Computed values

1. Se1 Zn1 (space group Fm-3m, #225): HSE06+D3(BJ) calculated band gap 0.0 eV; vs experiment: Se1 Zn1 (F-43m): band gap 2.7 eV (bulk)
2. C5H8Te3 (space group C2/c, #15): GW (G₀W₀@r2SCAN) calculated minimum direct band gap 2.257 eV
3. weberite-type La3NbO7 (space group Pnma, #62), (100)-plane biaxial strain: -1.2%: r²SCAN cell volume per atom 15 Å3/atom; vs experiment: unstrained La3NbO7 (Pnma): volume 14.94 Å³/atom (diffraction)
4. CsCl-type CaHg (space group Pm-3m, #221): WC+SOC density of electronic states g(E) within roughly 0.2 eV on either side of the Fermi level 0.627 states/eV per atom, mean Fermi velocity ⟨vF⟩ 6.265 10⁵ m/s
5. B2 NiMn (space group Pm-3m), -2% uniaxial strain along [001]: HSE magnetic moment 2.5 μB per atom
6. O5 Ti1 W1 (space group C2/c, #15): SevenNet-0 (machine-learned potential) cell volume per atom 15 Å3/atom
7. MoW3Se7Te (space group P3m1): rev-vdW-DF2 formation energy -0.5 eV atom⁻¹
8. Al2 Rh2 Y1 (space group I4/mmm, #139): MACE-MPA-0 (machine-learned potential) frequency of the lowest Γ-point optical mode (negative values denote imaginary frequencies) 96.72 cm⁻¹
9. Al1 Cr4 Cu1 Se8 (space group F-43m, #216), +2% uniaxial deformation along [110]: GGA-PBEsol calculated density 5.504 g/cm³, mean distance to the closest neighbouring atom 2.426 Å, shortest Al nearest-neighbour distance 2.414 Å, longest Al bond length in the first coordination shell 2.427 Å, mean ε_trans -0.635 %
10. Cu1 Ni1 Sr2 (space group P63/mmc, #194): r²SCAN formation energy 0.0 eV atom⁻¹
11. Ca2FeBiO6 (space group C2/m): r²SCAN (remark: not the ground state) density of electronic states g(E) within roughly 0.2 eV on either side of the Fermi level 0.034 states/eV per atom, spin polarisation near the Fermi level 63.78 %, maximum spin magnetic moment on a single atom 4.067 μ_B
12. In1 Pd7 (space group I4/mmm, #139), at a pressure of 2.5 GPa: r²SCAN ΔV/V -1.368 %